Ag5Cu3 in Amm2
functional: DFT-PBEsol
near-Fermi-level density of states (DOS, window half-width ≈ 0.2 eV): 0.263 states/eV per atom

C4H12I4N2 in P-1, at 3 GPa
functional: HSE06+D3
volume per atom: 12.5 Å3/atom
experiment: C4H12I4N2 (P-1) at ambient pressure: volume = 14.74 Å³/atom (295 K, diffraction)

MgZrCoIn in P4222
functional: DFT-PBEsol
near-Fermi-level density of states (DOS, window half-width ≈ 0.4 eV): 0.587 states/eV per atom
highest phonon frequency at q = 0 for the cell used in the calculation: 321.9 cm⁻¹
total-energy difference E − E(ordered F-43m): 150.7 meV per atom

FeCo2Si in P4/mmm
functional: DFT-PBEsol
bulk modulus B0: 228 GPa

BeZnSe2 in P1
functional: hybrid DFT (HSE06)
lattice parameter a: 3.815 angstrom
lattice constant b: 6.611 angstrom
unit-cell edge length c: 6.677 angstrom
density: 4.852 g cm⁻³
mean NN distance: 2.288 angstrom

VPtSe3Te in C2/m
functional: r²SCAN+rVV10
volume per atom: 22.4 Å3/atom

Ga2STe2 in Imm2, +1.5% (100) biaxial strain
functional: DFT (LDA)
electron effective mass: 0.15 mₑ

C10H18Br2N4S2Sn in P-1, +1.2% uniaxial deformation along [010]
functional: HSE06+D3(BJ)
remark: doubtful: the cells may differ in a second way, such as a distortion that only some of them made, so their differences needn't come from the stated change
calculated minimum direct band gap: 4.625 eV

Sn7SSe5Te in R3m
functional: DFT (r2SCAN)
remark: doubtful: the gap is so narrow that the bands may be inverted
orientationally averaged effective hole mass (harmonic average): 0.213 mₑ

Pt2Al3 in P63/mmc
functional: DFT (r2SCAN)
volume per atom: 17.0 Å3/atom

HfTiN2O in I4mm
functional: DFT-PBEsol
Hill-averaged shear modulus GH: 42.67 GPa
Hill-averaged Young's modulus: 118.0 GPa
c11: 206.3 GPa
c12: 155.8 GPa
c13: 129.5 GPa

LuPO4 in P4/nbm
functional: DFT (r2SCAN)
volume per atom: 10.4 Å3/atom
experiment: LuPO4 (I41/amd): volume = 11.45 Å³/atom (diffraction)

TaNb2W5 in Cmcm
functional: DFT-PBEsol
near-Fermi-level density of states (DOS, window half-width ≈ 0.4 eV): 0.513 states/eV per atom
total-energy difference E − E(ordered I4/mmm): -5.732 meV per atom

Ti2Nb2MoNi in P4mm, +1.5% (110) biaxial strain
functional: DFT (r2SCAN)
lattice parameter a: 3.139 angstrom
unit-cell edge length c: 9.723 angstrom
density: 7.563 g cm⁻³
mean NN distance: 2.666 angstrom
shortest Nb nearest-neighbour distance: 2.666 angstrom
maximum first-shell bond length around niobium: 3.415 angstrom

Hf2VS4Te2 in Cm
functional: PET-OMat-S (machine-learned potential)
remark: doubtful: it includes the strain energy of another functional's geometry
E_form: -1.08 eV atom⁻¹

UCu2P2O10 in C2/m, +2% biaxial strain in the (010) plane
functional: DFT-PBEsol
largest on-site spin moment: 0.610 Bohr magnetons
E(ε) − E(0): 4.333 meV per atom
avg. in-plane stress (+ = tension): 2.564 GPa

Cu2Bi2ZrO4Se2 in I4/mmm
functional: rev-vdW-DF2
E_form: -1.50 eV atom⁻¹

RhCu2Al4 in Cmmm, +1% biaxial strain in the (001) plane
functional: MS-PBEl
calculated band gap Eg: 0.00 eV

Pb2AlTaO6 in Fm-3m
functional: hybrid DFT (HSE06)
lattice parameter a: 5.542 angstrom
unit-cell edge length c: 7.839 angstrom
density: 9.909 g cm⁻³
mean NN distance: 2.105 angstrom

Co5PtPdNi3 in Amm2
functional: DFT (r2SCAN)
near-Fermi-level density of states (DOS, window half-width ≈ 0.2 eV): 0.724 states/eV per atom
spin polarisation of the electronic states near the Fermi level: -62.19 %
largest on-site spin moment: 2.071 Bohr magnetons

C5H5NO3S in P21/c
functional: r²SCAN+D3(BJ)
lowest optical phonon frequency at Γ (imaginary shown as negative): 19.55 cm⁻¹

Al6AsP5 in Cm, -2% uniaxial deformation along [001]
functional: DFT (r2SCAN)
calculated minimum direct band gap: 2.019 eV

Mo4NiGaS8 in F-43m
functional: DFT-PBEsol
Poisson's ratio (Voigt–Reuss–Hill average): 0.368
longitudinal sound speed in the polycrystalline material: 5.986 km/s
polycrystalline shear wave velocity: 2.731 km/s
Debye temperature ΘD from the average sound velocity: 357.2 K

AgZnVO4 in I-4
functional: DFT-PBEsol
electron effective mass: 1.34 mₑ